Simulation summary

Formula, Space group, System, Method, Calculated band gap [eV], experiment
Cu1 Fe1 Se2, "P-42m, #111", single point on the r2SCAN geometry, HSE06, 1.55, -
As2 Eu1 In2, "P63/mmc, #194", -, r2SCANh, 0.14, "As2 Eu1 In2 (P63/mmc): band gap = 0.1 eV (doped, infrared interband onset)"